First-principles data

KCuFCl$_{2}$ in I4/mcm, No. 140, Cl-site Se, 1 in 12 by PBEsol (remark: doubtful: it relaxed to a cell whose proportions differ from the given one's by over 8%) → N(E) within ~0.4 eV of E$_{F}$ 0.348 states/eV per atom
GaAl$_{4}$PAs$_{4}$ in Imm2, No. 44, (100)-oriented surface, 6.0 Å film by HSE12s+SOC → ionization energy 5.87 eV
CaPtAuAl2 in P4/nmm, neutral Ca vacancy, 30-atom cell, from the pure elements by optB88-vdW (remark: doubtful: it includes the strain energy of another functional's geometry) → formation energy E$_{f}$ 3.11 eV
CdTiO$_{3}$ (cadmium metatitanate) in Pmc2$_{1}$, No. 26, Cd-site Ga (site 1 of 2), 1 in 8 by r2SCAN → mean dopant-site bond length (CN = 8) 2.385 Å, volume change per atom -1.047 %
NaSr2InBr6 in R3, neutral Sr vacancy (site 2 of 2), 30-atom cell by DSH → computed energy of the lowest unoccupied state relative to the highest occupied state 2.398 eV
ZnCN$_{2}$ (zinc carbodiimide) in R$\bar{3}$m, No. 166, (11$\bar{2}$0)-oriented surface, 9.7 Å film by mBEEF (remark: doubtful: it includes the strain energy of another functional's geometry) → surface energy γ 0.37 J m⁻²
Zr$_{2}$ZnGa$_{3}$ in R$\bar{3}$m, No. 166, Zr-site Hf, 1 in 8 by M06-SX → N(E) within ~0.4 eV of E$_{F}$ 0.296 states/eV per atom
3R beta-CuCNS in R3m by AM05 → computed widest DOS gap near the Fermi level E$_{F}$ 2.317 eV, computed energy of the lowest unoccupied state relative to the highest occupied state 2.317 eV; vs observed: band gap = 3.6 eV (beta, hexagonal (rhombohedral), powder, UV-visible absorption)
Ru$_{5}$Ir$_{3}$AgCu in P3m1, No. 156 by PBEsol → formation energy per atom 0.16 eV per atom
TiPdSi in Pnma, No. 62, (110)-oriented surface, 4.8 Å film by r2SCAN → surface energy γ 2.08 J m⁻²
Ti$_{2}$TaW$_{2}$Mo$_{4}$ in C2/m, No. 12 by PBEsol → average volume per atom 15.6 Å3/atom
SrNi$_{2}$Ge in P6$_{3}$/mmc, No. 194, neutral Sr interstitial, 32-atom cell, from the pure elements by PBEsol → formation energy E$_{f}$ 2.72 eV
Mg$_{6}$In$_{2}$Ga in P$\bar{6}$2m, No. 189, (10$\bar{1}$0)-oriented surface, 13.9 Å film by r2SCAN → computed band gap E$_{g}$ 0.00 eV
Sb$_{2}$SeTe$_{2}$ in Pnma, No. 62, neutral Se interstitial, 40-atom cell by PBEsol → greatest distance moved by any host atom 1.441 Å
ZrTe$_{2}$ (zirconium(IV) telluride) in C2/m, No. 12 by HISS → N(E) within ~0.4 eV of E$_{F}$ 0.113 states/eV per atom
WMo$_{3}$SSe$_{7}$ in P3m1, No. 156, Mo-site Bi (site 1 of 3), 1 in 12 by PBEsol0 (remark: doubtful: the moment doesn't fit the electron count, so bands are partly filled on this k-mesh) → M$_{tot}$ per cell 1.5 Bohr magnetons, highest spin moment of any atom 0.317 Bohr magnetons
MgRuAs in P-62m, (10-10) surface, 11.6 Å film by HSE06 → computed band gap E$_{g}$ 0.00 eV
Sr2CuO2Br in R-3m, (11-20) surface, 8.0 Å film by SG4 (remark: doubtful: it includes the strain energy of another functional's geometry) → surface energy γ 0.60 J m⁻²
Ti$_{6}$CoSe$_{2}$ in P31m, No. 157 by r2SCAN → N(E) within ~0.4 eV of E$_{F}$ 0.711 states/eV per atom
SrYCuSeTe$_{2}$ in Cmcm, No. 63, Cu-site Ni, 1 in 6 by r2SCAN → computed widest DOS gap near the Fermi level E$_{F}$ 0.501 eV, computed energy of the lowest unoccupied state relative to the highest occupied state 0.501 eV
SnTe in Pnma, Se substituting for Te, 6.25% Se by rVV10 → N(E) within ~0.4 eV of E$_{F}$ 0.079 states/eV per atom
Rb$_{5}$H$_{3}$Cl$_{2}$ in C2/m, No. 12, (100)-oriented surface, 6.2 Å film by HSE03 → computed band gap E$_{g}$ 2.78 eV
Ti2Ta2NbRu5 in P4/mmm, (101) surface, 12.0 Å film by HISS → N(E) within ~0.2 eV of E$_{F}$ 0.392 states/eV per atom
BiSb$_{5}$Se$_{6}$Te$_{3}$ in P1, No. 1, neutral missing Te atom (next to 1 Bi and 5 Sb), 30-atom cell, from the pure elements by optPBE-vdW (remark: doubtful: it includes the strain energy of another functional's geometry) → formation energy E$_{f}$ 1.32 eV